crystal  space group  system  method  remark  result  experiment
Sc5Al3N8  R-3m  -  MACE-MPA-0 (machine-learned potential)  -  energy of formation -1.64 eV/atom  -
(1 0 1)-oriented ZnBa<sub>2</sub> surface  I4/mcm, tetragonal  11.0 Å film  DFT (PBEsol)  -  calculated band gap 0.00 eV  -
ordered GaTe<sub>0.25</sub>S<sub>0.75</sub>  Cm, monoclinic  -  DFT-LDA  -  calculated widest gap near the Fermi level 0.996 eV; calculated gap between filled and empty levels 0.996 eV  -
(1 1 0)-oriented NiNb<sub>8</sub> surface  I4/mmm, tetragonal  13.5 Å film  r²SCAN+rVV10  -  density of states within about 0.2 eV of the Fermi level 1.111 states/eV per atom  -
Sm2CN2O2  P-3m1  -  DFT (r2SCAN)  -  net moment 1.43 μB/atom  -
Zn<sub>3</sub>Cd<sub>2</sub>S<sub>3</sub>Se<sub>2</sub>  Cm, monoclinic  neutral Cd vacancy (next to 1 S and 3 Se), 30-atom cell  DFT (r2SCAN)  doubtful: the moment doesn't fit the electron count, so bands are partly filled on this k-mesh  calculated widest gap near the Fermi level 1.275 eV; calculated gap between filled and empty levels 0.000 eV  -
AlMoTiC  P6<sub>3</sub>mc, hexagonal  neutral Mo vacancy, 32-atom cell  DFT (r2SCAN)  -  density of states within about 0.4 eV of the Fermi level 0.429 states/eV per atom  -
W2Mo13  P-1  (110) surface, 8.4 Å film  HISS  doubtful: a label or description may not fit the structure that was computed  density of states within about 0.2 eV of the Fermi level 0.562 states/eV per atom  -
orthorhombic magnesium germanium nitride  Pna2<sub>1</sub>, orthorhombic  Au replacing Mg, 1 in 8  BEEF-vdW  doubtful: it includes the strain energy of another functional's geometry  substitution energy 5.46 eV  -
NiYF<sub>5</sub>  C2/c, monoclinic  -  PBEsol+DMFT  not the ground state  largest lasting moment of a d shell in the paramagnet 1.932 μB; largest instantaneous moment of a d shell 1.949 μB  -
SnHfS<sub>4</sub>  Pmc2<sub>1</sub>, orthorhombic  two-dimensional structure, 2 layers  TASK  -  electron affinity 5.91 eV  -
(0 0 1)-oriented SrPS<sub>4</sub> surface  P-1, triclinic  14.9 Å film  hybrid DFT (HSE06)  -  mean distance to the nearest neighbour 2.190 Å; distance between the film's outermost nuclei 14.17 Å; shortest distance between two atoms 1.994 Å  -
trisilver arsenate  P-43n, cubic  -  hybrid DFT (HSE06)  doubtful  calculated band gap 1.20 eV  band gap = 1.55 eV (powder, diffuse reflectance)
CsRbSb2S4  C2  neutral Sb vacancy (2-fold site), 32-atom cell  DFT (r2SCAN)  -  net spin moment of the cell 1 μB; largest spin moment on one atom 0.088 μB  -
Pt<sub>6</sub>CaB<sub>2</sub>  P-31m, trigonal  neutral C interstitial, 27-atom cell, from the pure elements  DFT (PBEsol)  -  defect formation energy 2.12 eV  -
Ca2PdIn  P4/mmm  (110) surface, 5.0 Å film  DFT (r2SCAN)  -  mean distance to the nearest neighbour 2.947 Å; distance between the film's outermost nuclei 2.852 Å; shortest distance between two atoms 2.838 Å  -
(11-20)-oriented SnGa<sub>2</sub>Au<sub>2</sub>Sr surface  P-3m1, trigonal  9.0 Å film  v2-sregTM  -  density of states within about 0.2 eV of the Fermi level 0.407 states/eV per atom  -
PbAgNa<sub>2</sub>Cl<sub>6</sub>  R3, rhombohedral  Ca replacing Na (site 1 of 2), 1 in 8  MS-PBEl  doubtful: it includes the strain energy of another functional's geometry  substitution energy -3.57 eV  -
(11-20)-oriented Al<sub>2</sub>CuTi surface  R-3m, rhombohedral  7.1 Å film  DFT (r2SCAN)  -  calculated band gap 0.00 eV  -
Ga<sub>2</sub>SrB<sub>2</sub>O<sub>7</sub>  Cmcm, orthorhombic  neutral interstitial Ga, 48-atom cell, from the pure elements  r²SCAN+D3(BJ)-ATM  -  defect formation energy 4.97 eV  -
BaVRuO6  P312  -  r²SCAN+D3(BJ)-ATM  not the ground state  net moment 0.33 μB/atom  -
Ba8SrPt4  P-1  neutral Ba vacancy (site 1 of 4), 26-atom cell, from the pure elements  MACE-MPA-0 (machine-learned potential)  -  defect formation energy 2.08 eV  -
AlPtCoTi  I-4m2, tetragonal  -  LAK  -  density of states within about 0.4 eV of the Fermi level 0.459 states/eV per atom  -
ZnCuLa<sub>4</sub>  P4/mmm, tetragonal  Ni replacing Cu, 1 in 4  optB88-vdW  -  density of states within about 0.4 eV of the Fermi level 1.341 states/eV per atom  -